Calculated properties

Al2CuMo (P4/mmm, #123), +2.4% biaxial strain in the (100) plane, other dimensions held / PBEsol / reflectance at 589 nm: 47.68 % / refractive index at 589 nm: 3.310 / extinction coefficient at 589 nm: 2.594 / refractive index at 193 nm: 1.979 / extinction coefficient at 193 nm: 2.585
TiSSe (I212121, #24), +2% uniaxial strain along [010], other dimensions held / GW (G0W0@PBE) / calculated band gap: 2.25 eV
CuSrSi (P63/mmc, #194) / r²SCAN / density of states within about 0.2 eV of the Fermi level: 0.641 states/eV per atom
gamma-trititanium pentaoxide / MACE-MPA-0 (machine-learned potential) / volume: 10.8 Å³/atom; vs experiment: volume 10.68 Å³/atom (300 K, diffraction)
Sn3Nb2S6Se4 (P3m1, #156) / r²SCAN+rVV10 / volume: 22.8 Å³/atom
Ru5Co2 (C2/m), spins 120° spiral / AM05 / density of states within about 0.4 eV of the Fermi level: 1.383 states/eV per atom / largest spin moment on one atom: 0.786 μB / energy relative to the parallel start: 101.1 meV per Co atom
Fe2CuInS4 (I-42m, #121), +1.5% biaxial strain in the (001) plane / PBEsol / net magnetic moment: 0.00 μB/atom
Ag3TeSe4 (C2/m, #12) / r²SCAN / volume: 22.5 Å³/atom
3C-aluminium nitride / MGGAC (remark: doubtful) / hole mass (harmonic mean over directions): 0.713 m_e
Mg6Ba2Si2Ge (Cm, #8) / LDA (remark: doubtful: it includes the strain energy of another functional's geometry) / formation energy: -0.32 eV/atom
C10H6S2 (P-1, #2), at 1 GPa / LDA / mean electron effective mass: 1.42 m_e
Nb5C4N (R-3m, #166) / SG4 / volume: 10.9 Å³/atom